DFT results

We ran DFT (PBEsol) on Ni2MnGa (Fm-3m) and found that its density of states within about 0.2 eV of the Fermi level is 0.671 states/eV per atom, its mean Fermi velocity is 4.177 10⁵ m/s, its spin polarisation near the Fermi level is -30.72 %, its shear modulus (Hill average) is 46.39 GPa, its Young's modulus (Hill average) is 128.2 GPa and its elastic constant C11 is 190.2 GPa. Experimentally, it has a C11 of 136 GPa (L2_1).
When Fe7Co5Ni2 (P2/m) (-1% biaxial strain in the (001) plane) is calculated with DFT (PBEsol), the theoretical band gap is 0.0 eV.
When fcc Ir (Fm-3m) is calculated with SevenNet-0 (machine-learned potential), the longitudinal speed of sound in a polycrystal is 4.291 km/s, the transverse speed of sound in a polycrystal is 1.719 km/s and the elastic Debye temperature is 237.3 K. Experiment gives it a longitudinal speed of sound of 5.38 km/s (298 K), a transverse speed of sound of 3050 m/s (fcc) and a Debye temperature of 420 K (cubic).
When an isolated sheet of Cd2SSe is calculated with PBE0@PBE (remark: doubtful), the electron affinity is 4.0 eV.
We ran DFT (PBEsol) on BaGaLiP2 (I-4m2) (+2% strain applied along the [001] axis) and found that its hole mass (harmonic mean over directions) is 0.226 m_e, its energy relative to the unstrained cell is 2.084 meV/atom and its uniaxial stress, positive in tension is 1.682 GPa.
When BaO6PbZr2 (Amm2) is calculated with DFT (LDA), the formation energy is -3.3 eV per atom.
We ran EAM (force field) on TaTi (Cmmm) (ε_biax = +0.5% in the (010) plane) and found that its energy relative to the unstrained cell is 0.663 meV/atom and its mean in-plane stress, positive in tension is 1.177 GPa.
We ran DFT (PBE) on L12 Au3Pd and found that its mean Fermi velocity is 8.205 10⁵ m/s.
We ran PBE+U on Cd2Co12Eu2Ni3 (R-3m) and found that its lattice constant a is 8.597 Å and its lattice constant c is 12.34 Å.
When WMo2C3 (P-6m2) is calculated with DFT (PBEsol) (remark: doubtful: it includes the strain energy of another functional's geometry), the formation energy is -0.2 eV per atom.
We ran PET-OMat-S (machine-learned potential) on HfN3Zr2 (P6_3/mmc) and found that its shear modulus (Hill average) is 140.3 GPa, its Young's modulus (Hill average) is 351.2 GPa, its energy relative to the P-6m2 order is 0.039 meV/atom, its Poisson's ratio (Hill average) is 0.252, its longitudinal speed of sound in a polycrystal is 6.747 km/s and its transverse speed of sound in a polycrystal is 3.887 km/s.
When O2Si (P3_121) (+3.6% biaxial strain in (0001), no Poisson relaxation) is calculated with DFT (PBEsol) (remark: without LO-TO splitting), the highest zone-center phonon frequency is 1148 cm⁻¹. In experiments on unstrained O2Si (P3221), the highest zone-centre phonon is 1157 cm⁻¹ (1.5 K, infrared reflectivity fit).
We ran PBE0@PBE on AlB2GaN4 (P-6m2) (4 GPa) and found that its theoretical band gap is 4.5 eV.
When Pb2ZrTiO6 (Amm2) is calculated with MACE-MPA-0 (machine-learned potential) (remark: doubtful: it relaxed to a cell whose proportions differ from the given one's by over 8%), the volume is 15 Å³ per atom.
When an isolated sheet of MoSe2 is calculated with r2SCAN+SOC, the electron affinity is 3.8 eV.
We ran rSCAN on S3Sb4Te3 (Immm) (remark: doubtful: it includes the strain energy of another functional's geometry) and found that its formation energy is 0.2 eV per atom.
We ran PBE+U on Li3Ni4SbO8 (C2/m) and found that its lattice constant a is 10.26 Å, its lattice constant b is 6.057 Å, its lattice constant c is 6.055 Å and its β of the conventional cell is 125.6 °.
When CoP2Zr (P4/nmm) (+3% strain applied along the [001] axis) is calculated with DFT (PBE), the volume is 15 Å³ per atom.
When As4In6NP (Pmm2) is calculated with DFT (PBEsol), the formation energy is -0.1 eV per atom.
When vacancy-ordered double perovskite Cl6Cs2Sn (ε_biax = -2% in the (001) plane) is calculated with DFT (PBE), the volume is 34 Å³ per atom. When unstrained Cl6Cs2Sn (Fm-3m) is measured, the volume is 30.78 Å³/atom (diffraction).
When GeO6Si2 (C222) (+1% strain applied along the [100] axis) is calculated with DFT (r2SCAN), the lattice constant a is 5.169 Å, the lattice constant b is 9.001 Å, the lattice constant c is 5.619 Å, the density is 2.856 g/cm³, the mean distance to the nearest neighbour is 1.623 Å and the shortest distance from Si to its first shell of neighbours is 1.609 Å.
We ran DFT (PBEsol) on NW2 (I4_1/amd) and found that its density is 17.74 g/cm³, its mean distance to the nearest neighbour is 2.098 Å, its lattice constant a is 4.254 Å, its lattice constant c is 7.896 Å and its mean distance from the W site to its 3 nearest neighbours is 2.120 Å. Experiment gives NW2 (cubic, Fm-3m) a density of 17.8 g/cm³ (298 K).
When TiZr2HfSi4 (Pmm2) is calculated with vdW-DF-cx (remark: doubtful: it includes the strain energy of another functional's geometry), the formation energy is -0.6 eV per atom.
When GeTa (P6_3/mmc) is calculated with DFT (PBEsol), the density is 12.76 g/cm³, the mean distance to the nearest neighbour is 2.703 Å, the lattice constant a is 3.046 Å, the lattice constant c is 8.209 Å and the mean distance from the Ta site to its 6 nearest neighbours is 2.703 Å.